DFT results

r2SCANh gives spinel ZnGa2O4 (Fd-3m) (remark: without LO-TO splitting) a highest zone-center phonon of 725 cm-1. As measured, ZnGa2O4 (Fd-3m) has a highest zone-centre phonon of 706 cm⁻¹ (powder, Raman).
DFT (r2SCAN) gives orthorhombic PrGeSi (015) (Imma) a surface energy of 0.56 J/m2.
DFT (r2SCAN) predicts that D022 NbAl3 (I4/mmm) has a spin polarisation of the current, negative for the minority spin of 0.00 %, a lowest plasma frequency of any direction of 1.54 eV, a highest plasma frequency of any direction of 1.76 eV, a resistivity times mean free path of 77.6 10⁻¹⁶ Ω m², a resistivity times mean free path, along the best axis of 63.7 10⁻¹⁶ Ω m² and a resistivity times mean free path, along the worst axis of 87.0 10⁻¹⁶ Ω m².
r2SCAN+U predicts that triclinic K2Mg3Ge5O14 (P-1) (treated as non-magnetic) has a density of 3.95 g/cm³.
Boltzmann equation in the hybrid HSE06, with Sb's mass set to 28.1 gives wurtzite-derived Mg2SbN3 (temperature: 300, mass of: Sb, mass: 28.1) a mean lattice thermal conductivity at 300 K by the Boltzmann equation in HSE06, with one element's mass changed of 62.29 W/(m K), a lattice thermal conductivity in its best direction at 300 K by the Boltzmann equation in HSE06, with one element's mass changed of 70.49 W/(m K), a lattice thermal conductivity in its worst direction at 300 K by the Boltzmann equation in HSE06, with one element's mass changed of 54.97 W/(m K), a ratio of the best direction's lattice thermal conductivity to the worst's at 300 K by the Boltzmann equation in HSE06, with one element's mass changed of 1.28, a mean lattice thermal conductivity with one isotope of each element at 300 K by the Boltzmann equation in HSE06, with one element's mass changed of 66.26 W/(m K) and a mean width of the phonons, as a share of their frequency, at 300 K by the Boltzmann equation in HSE06, with one element's mass changed of 0.43 %.
vdW-DF-cx predicts that hexagonal SrMg3Ga2 (P6/mmm) has a magnetic moment of 0.00 μB/atom.
r2SCAN+rVV10 predicts that rhombohedral NaErTe2 (R-3m) (remark: 4f levels left out) has a calculated band gap of 1.48 eV.
DFT (r2SCAN) predicts that monoclinic Bi2(SO4)3 (001) (C2/c) has a surface energy of 0.33 J/m2.
DFT (PBEsol) gives tetragonal TiTaN (P4/nmm) a magnetic moment of 0.00 μB/atom.
hybrid DFT (HSE06) gives chalcopyrite AgAlSe2 (I-42d) a calculated least direct gap of 2.32 eV. In the lab, it shows a band gap of 2.55 eV (chalcopyrite).
r2SCAN+rVV10 gives the (100) surface of PbGa2O4 (Ama2) a surface energy of 0.97 J/m2.
DFT (r2SCAN) predicts that the (201) surface of Sc5NCl8 (C2/m) has a surface energy of 0.20 J/m2.